Simulation summary

formula	symmetry	case	theory	remark	result	experiment
LaBiGa2O6	I-42m	-	r2SCAN	-	volume 11.6 Å³/atom	-
triclinic Si$_6$Ge$_3$CSn$_2$	P1	+1% biaxial strain in the (010) plane	PET-MAD-S 1.6 (machine-learned potential)	-	volume 21.0 Å³/atom	-
monoclinic Ni$_2$Cu$_3$Al$_3$	C2/m	-	PET-OMat-S (machine-learned potential)	-	volume 12.6 Å³/atom	-
HfO2	P42/nmc	-1.2% uniaxial strain along [001]	MACE-MPA-0+D3(BJ) (machine-learned potential)	-	volume 10.9 Å³/atom	unstrained HfO2 (P21/c): volume = 11.53 Å³/atom (diffraction)
trigonal Pd$_3$CoSe$_2$Te$_2$	P3m1	+2.4% biaxial strain in the (0001) plane, other dimensions held	PBE	-	mean distance to the nearest neighbour 2.693 Å; shortest distance from Se to its first shell of neighbours 2.589 Å; longest distance from Se to its first shell of neighbours 2.856 Å	-
rhombohedral PdNi	R$\bar{3}$m	+1.5% biaxial strain in the (0001) plane, other dimensions held	PBEsol	-	calculated band gap 0.00 eV	-
TaWS4	P-6m2	-	PBE+D3(BJ)	-	density of states within about 0.2 eV of the Fermi level 0.387 states/eV per atom	-
tetragonal Sr$_2$SnTiO$_6$	P4/mmm	started as P4mm	PBEsol	-	calculated band gap 1.89 eV	-
Pb2ZrSnO6	Amm2	-1% biaxial strain in the (001) plane	HSE06@PBE	-	calculated smallest direct gap 3.415 eV	-
Ga2BN3	R3	-	HSE06	-	calculated smallest direct gap 3.954 eV	-
tetragonal Li$_2$Cu$_2$SeTe	P4mm	-	WC	-	calculated smallest direct gap 0.678 eV	-
perovskite Ti$_3$AlC	-	-	PBEsol	-	volume 14.2 Å³/atom	-
CdTe	-	+1.5% biaxial strain in the (001) plane	PBEsol+D3	-	energy relative to the unstrained cell 1.670 meV/atom; mean in-plane stress, positive in tension 0.572 GPa	-
LaNbO4	P-4m2	-	r2SCAN	-	volume 12.6 Å³/atom	LaNbO4 (C2/c): volume = 13.85 Å³/atom (diffraction)
cubic Mg$_3$Y$_2$As$_4$	P$\bar{4}$3m	-0.75% biaxial strain in the (001) plane	MACE-MPA-0 (machine-learned potential)	-	energy relative to the unstrained cell 0.819 meV/atom; mean in-plane stress, positive in tension -0.594 GPa	-
orthorhombic Fe$_4$Co$_3$Ni	Cmmm	-1.5% uniaxial strain along [010]	SevenNet-0 (machine-learned potential)	doubtful: it relaxed to a cell whose proportions differ from the given one's by over 8%	volume 11.5 Å³/atom	-